zinc-blende scandium nitride by HSE06 => calculated smallest direct gap 3.614 eV [measured: ScN (rock-salt, Fm-3m): smallest direct gap = 2.1 eV]
ordered GaTe$_{0.5}$Se$_{0.5}$ (#160), pressurized to 2 GPa by SCAN => calculated smallest direct gap 0.503 eV [measured: GaTe0.5Se0.5 (alloy, monoclinic, C2/m): band gap = 1.8 eV (nanostructure, photoluminescence)]
cesium dichloroiodide (CsICl$_2$) (#166) by HSEsol => calculated smallest direct gap 3.624 eV
rutile germanium dioxide (#136), +1% (001) biaxial strain by HSE06@PBE => calculated smallest direct gap 3.317 eV [measured: unstrained GeO2 (rutile, P42/mnm): band gap = 4.68 eV (10 K, optical absorption)]
Ba$_3$Ti$_2$SnO$_9$ (#65), -2% (001) biaxial strain by PBE => calculated smallest direct gap 2.340 eV
YInS$_2$Cl$_2$, free-standing 2D crystal by PBE => calculated smallest direct gap 2.926 eV
antiperovskite Ca3PbO (Pm-3m), +1% uniaxial strain along [110] by r²SCAN+rVV10 (remark: doubtful: the gap is so narrow that the bands may be crossed or inverted) => calculated smallest direct gap 0.069 eV
thortveitite-type yttrium disilicate by PBEsol0 => calculated smallest direct gap 7.143 eV
YCrO3 (Pnma), spins alternating (110) planes by HSE06 => calculated smallest direct gap 4.437 eV, largest spin moment on one atom 2.842 μB [measured: YCrO3 (Pnma): ordered moment = 2.45 μB (for Cr, at 12 K, by neutron diffraction, on a powder)]
GeBi$_2$Sb$_2$Te$_7$ (#156) by rev-vdW-DF2 => calculated smallest direct gap 0.249 eV
ordered InAs$_{0.75}$P$_{0.25}$ (#215) by HSE06 => calculated smallest direct gap 0.386 eV
hafnium silicate (HfSiO$_4$) (#65) by GW (G₀W₀@PBE) => calculated smallest direct gap 3.753 eV
AlBN$_2$ (#115), +2% (110) biaxial strain by HSE06 => calculated smallest direct gap 4.400 eV
GaAl$_2$N$_3$ (#164), +3.6% (10-10) biaxial strain by GLLB-SC => calculated smallest direct gap 4.631 eV [measured: GaAl2N3 (alloy, P63mc): band gap = 4.87 eV (film, optical transmittance and reflectance)]
digallium pentatelluride (Ga$_2$Te$_5$) (#87) by rev-vdW-DF2 => calculated smallest direct gap 0.746 eV [measured: Ga2Te5 (I4/m): smallest direct gap = 1.36 eV (film, optical absorption corrected for scattering)]
LiNaTa$_2$O$_6$ (#146) by HSE03 => calculated smallest direct gap 4.523 eV
titanium diselenide (TiSe$_2$), free-standing 2D crystal by HSEsol => calculated smallest direct gap 1.579 eV
ordered Ge$_{0.25}$Si$_{0.75}$ (#10), +2.4% (001) biaxial strain, out-of-plane dimension fixed by HSE06@PBE (remark: doubtful: a single step from semilocal orbitals may not be sound here) => calculated smallest direct gap 0.724 eV
NaLiGa2Se4 (C2221), +1.5% uniaxial strain along [010], other dimensions held by r²SCAN+D3(BJ)-ATM => calculated smallest direct gap 2.388 eV
CdZnW$_2$O$_8$ (#3), uniaxial [001] strain of +0.8% by PBE => calculated smallest direct gap 2.960 eV
rutile tin dioxide (#136), +2.4% (110) biaxial strain, out-of-plane dimension fixed by HSEsol => calculated smallest direct gap 2.075 eV [measured: unstrained SnO2 (rutile, P42/mnm): band gap = 3.8 eV (powder, UV-vis-NIR diffuse reflectance)]
ordered MgS$_{0.5}$Se$_{0.5}$ (#115) by HSE06 => calculated smallest direct gap 3.744 eV
SnCdS2 (P-6m2) by vdW-DF2 => calculated smallest direct gap 0.503 eV
CdSeMoO$_6$, free-standing 2D crystal, strained +3% along both in-plane axes by HSE06@PBE => calculated smallest direct gap 4.976 eV
alpha-tin selenide by HSE06 => calculated smallest direct gap 1.127 eV [measured: smallest direct gap = 1.07 eV (orthorhombic (GeS-type, Pnma), single crystal, 20 K, photoreflectance)]
AlN (P-6m2) by GLLB-SC => calculated smallest direct gap 3.345 eV [measured: AlN (F-43m): smallest direct gap = 5.93 eV (film, spectroscopic ellipsometry)]
ordered MoS$_{1.5}$Se$_{0.5}$ (#156) by HSE06@PBE => calculated smallest direct gap 1.763 eV
ScInGa$_2$O$_6$ (#164) by mBJ => calculated smallest direct gap 4.381 eV
Cd2InAl3O8 (Cm), +4.5% biaxial strain in the (001) plane by HSE06@PBE => calculated smallest direct gap 2.447 eV
InGa$_5$N$_6$ (#8) by r²SCAN => calculated smallest direct gap 1.624 eV
BeBr2 (Ibam), -1.5% uniaxial strain along [001] by HSE06@PBE => calculated smallest direct gap 6.665 eV
KNaLi$_2$Se$_2$ (#99), +1% (001) biaxial strain by GW (G₀W₀@PBE) => calculated smallest direct gap 3.644 eV